Sc3BeC (Pm-3m) by r2SCAN meta-GGA => K0 99 GPa
Li₄Ba₃Sn₂N₆ (C2/m) by r2SCANh => net spin moment 0.00 μB per atom
CeSeSI2 (C2/m) by HSE06 hybrid DFT => computed energy band gap 1.60 eV
BaPd₃Ga₂ (Imma) by r2SCAN meta-GGA => net spin moment 0.00 μB per atom
LiCuRe₂O₈ (F-43m) by r2SCAN meta-GGA => net spin moment 0.00 μB per atom
Cs₄SnCl₆ (P4/mnc) by r2SCAN+rVV10 => net spin moment 0.00 μB per atom
KCrBr₃ (Cc) by r2SCAN+rVV10 => density 3.86 g/cm3, decomposition energy (negative if stable) 12 meV/atom, atomization energy per atom 3.20 eV/atom
LiY2NbO6 (P21/c) by r2SCAN meta-GGA => density 5.25 g/cm3, decomposition energy (negative if stable) 35 meV/atom, atomization energy per atom 6.67 eV/atom
glaucochroite (CaMnSiO₄) by r2SCAN meta-GGA => highest magnetic moment on any atom 4.22 μ_B, μ0M 0.00 T, magnetic energy difference ΔE = E_other − EFM (lowest-energy other order) -8 meV per magnetic atom
Ca₃MgSn₂ (I-42d) by HSE06 hybrid DFT => computed energy band gap 1.05 eV
Mn₃GaC (Pm-3m) by r2SCAN meta-GGA => average volume per atom 12.6 Å³ per atom [experimental value: volume 11.83 Å³/atom (diffraction)]
MnFe₂O₂F₄ (P-42₁m) by r2SCAN+U => density 4.38 g/cm3